{"compound": "tetragonal PbSnSSe", "space_group": "P4/mmm", "system": "under uniaxial strain of +1% in the [110] direction", "method": "PET-OMat-S (machine-learned potential)", "lowest zone-center optical phonon frequency (negative if imaginary) [1/cm]": -113.7}
{"compound": "orthorhombic GeSi3O8", "space_group": "Cmmm", "system": "-0.8% equibiaxial strain in (001)", "method": "rev-vdW-DF2", "electron band mass [m0]": 0.42}
{"compound": "KNiGeO4", "space_group": "Cc", "method": "PBE+U", "lattice parameter a [Å]": 5.337, "length of lattice vector b [Å]": 9.237, "lattice constant c [Å]": 9.317, "conventional-cell β [deg]": 90.00}
{"compound": "tetragonal TiPd2Mg", "space_group": "P4/mmm", "method": "GGA-PBE", "mean Fermi speed [10⁵ m/s]": 3.144}
{"compound": "trigonal GaAlSeS", "space_group": "P3m1", "method": "HSE06@PBE", "calculated smallest valence-to-conduction band gap at the same k-point [eV]": 2.520}
{"compound": "tetragonal TiTaC2", "space_group": "P4/mmm", "method": "PET-MAD-S 1.6 (machine-learned potential)", "lowest zone-center optical phonon frequency (negative if imaginary) [1/cm]": 189.6}
{"compound": "orthorhombic TiO2", "space_group": "Pnma", "experimental value": "TiO2 (anatase, I41/amd): smallest direct gap = 3.5 eV", "method": "GW (G0W0 from PBEsol)", "calculated smallest valence-to-conduction band gap at the same k-point [eV]": 5.370}
{"compound": "wurtzite MgTe", "system": "+1% equibiaxial strain in (11-20)", "experimental value": "unstrained MgTe (β, wurtzite, P63mc): band gap = 3.49 eV (direct)", "method": "GGA-PBEsol", "calculated E_gap [eV]": 2.29}
{"compound": "tetragonal Sc5In2N7", "space_group": "I4/mmm", "system": "under uniaxial strain of +0.75% in the [001] direction", "method": "GGA-PBE", "lattice parameter a [Å]": 3.222, "lattice constant c [Å]": 32.48, "volumetric mass density [g/cm3]": 5.441, "avg. NN distance r_NN [Å]": 2.259, "shortest In nearest-neighbour distance [Å]": 2.279, "d_max from In to its first coordination shell [Å]": 2.395}
{"compound": "monoclinic TaNbMo2", "space_group": "P2/m", "system": "under uniaxial strain of +1.2% in the [100] direction", "method": "GGA-PBEsol", "lattice parameter a [Å]": 2.835, "length of lattice vector b [Å]": 4.440, "lattice constant c [Å]": 5.279, "volumetric mass density [g/cm3]": 11.81, "avg. NN distance r_NN [Å]": 2.735, "shortest Ta nearest-neighbour distance [Å]": 2.739}
{"compound": "rhombohedral HfZrO4", "space_group": "R-3m", "method": "rSCAN", "electron band mass [m0]": 1.11}
{"compound": "MoZrTaTe6", "system": "two-dimensional crystal", "method": "r²SCAN", "calculated E_gap [eV]": 0.00}
{"compound": "tetragonal Cu2InGaSe4", "space_group": "I-4", "system": "+3% equibiaxial strain in (100)", "method": "GGA-PBEsol", "lattice constant c [Å]": 11.72, "volumetric mass density [g/cm3]": 5.582, "avg. NN distance r_NN [Å]": 2.445, "shortest Se nearest-neighbour distance [Å]": 2.410, "d_max from Se to its first coordination shell [Å]": 2.622, "lattice strain perpendicular to the (100) planes [%]": -3.929}
{"compound": "PdAu", "space_group": "R-3m", "system": "+1.6% biaxial strain in the (0001) plane", "method": "GGA-PBE", "electronic density of states near the Fermi level (within about 0.2 eV) [states/eV per atom]": 0.666, "mean Fermi speed [10⁵ m/s]": 4.815, "ΔE vs. the undeformed cell [meV atom⁻¹]": 5.596, "average in-plane stress (σ_xx + σ_yy)/2 (tensile > 0) [GPa]": 3.171}
{"compound": "Cu3AsSe4", "space_group": "I-42m", "system": "at 6 GPa", "method": "r²SCAN", "electronic density of states near the Fermi level (within about 0.2 eV) [states/eV per atom]": 0.188}
{"compound": "monoclinic GeSi2N4", "space_group": "P21/m", "system": "+0.5% equibiaxial strain in (010)", "method": "revPBE", "calculated E_gap [eV]": 3.73}
{"compound": "rhombohedral SbInSe2Te", "space_group": "R3m", "method": "SevenNet-0+D3(BJ) (machine-learned potential)", "elastic tensor component C44 [GPa]": 6.08, "Hill-averaged Poisson ratio": 0.436}
{"compound": "cubic Li4ZnCd3As4", "space_group": "P-43m", "system": "at p = 6 GPa", "method": "GGA-PBE", "lattice parameter a [Å]": 6.044, "volumetric mass density [g/cm3]": 5.490, "avg. NN distance r_NN [Å]": 2.583, "shortest Zn nearest-neighbour distance [Å]": 2.512, "d_max from Zn to its first coordination shell [Å]": 2.512, "relative change in volume ΔV/V_0 [%]": -9.477}
{"compound": "Zn2ScAl3O8", "space_group": "R-3m", "method": "GGA-PBEsol", "cell volume per atom [Å3/atom]": 10.1}
{"compound": "orthorhombic Ba2ZrTiO6", "space_group": "Pmm2", "system": "-1.5% equibiaxial strain in (001)", "method": "GGA-PBE", "remark": "doubtful", "m_h* (harmonic average over directions) [m0]": 1.341}
{"compound": "Ti4InAlN2", "space_group": "P-6m2", "system": "+2.4% biaxial strain in the (11-20) plane", "method": "GGA-PBEsol", "electronic density of states near the Fermi level (within about 0.2 eV) [states/eV per atom]": 0.508, "ΔE vs. the undeformed cell [meV atom⁻¹]": 15.61, "average in-plane stress (σ_xx + σ_yy)/2 (tensile > 0) [GPa]": 7.516}
{"compound": "monoclinic ZrTa3Si4", "space_group": "Pm", "method": "PET-OMat-S (machine-learned potential)", "G_H [GPa]": 101.9, "Young's modulus E in the Hill approximation [GPa]": 258.6, "Hill-averaged Poisson ratio": 0.268, "polycrystalline longitudinal sound velocity [km s⁻¹]": 5.746, "transverse elastic wave velocity in the polycrystal [km s⁻¹]": 3.234, "Debye temperature from elastic wave velocities [K]": 426.1}
{"compound": "cubic Mg4TeO7", "space_group": "F-43m", "method": "GGA-PBEsol", "calculated E_gap [eV]": 0.71}
{"compound": "rhombohedral CaHgH3", "space_group": "R3c", "method": "GGA-PBEsol", "formation energy [eV/atom]": -0.12}
{"compound": "rhombohedral Ni3Au3Sn2", "space_group": "R-3m", "system": "+3% equibiaxial strain in (10-10)", "method": "GGA-PBEsol", "cell volume per atom [Å3/atom]": 16.1}
{"compound": "Mg4HfZrO8", "space_group": "C2/m", "method": "GGA-PBE", "calculated smallest valence-to-conduction band gap at the same k-point [eV]": 4.011}
{"compound": "rhombohedral NaBiS2", "space_group": "R-3m", "method": "GGA-PBEsol", "lowest zone-center optical phonon frequency (negative if imaginary) [1/cm]": 92.32}
{"compound": "orthorhombic InCuO", "space_group": "Cmme", "method": "GGA-PBEsol", "cell volume per atom [Å3/atom]": 17.0}
{"compound": "Au3Pd3Sn2", "space_group": "Pm", "method": "PET-OMat-S (machine-learned potential)", "bulk modulus [GPa]": 119}
{"compound": "SC16 GaAs", "experimental value": "GaAs (F-43m): volume = 22.59 Å³/atom (diffraction)", "method": "GGA-PBE", "cell volume per atom [Å3/atom]": 21.9}
{"compound": "hexagonal SiO2", "space_group": "P6222", "system": "under uniaxial strain of +1% in the [0001] direction", "experimental value": "unstrained SiO2 (P6222): volume = 13.23 Å³/atom (diffraction)", "method": "WC", "cell volume per atom [Å3/atom]": 13.7}
{"compound": "rhombohedral SrNiMn3O8", "space_group": "R-3m", "method": "PBE+U", "cell volume per atom [Å3/atom]": 13.8}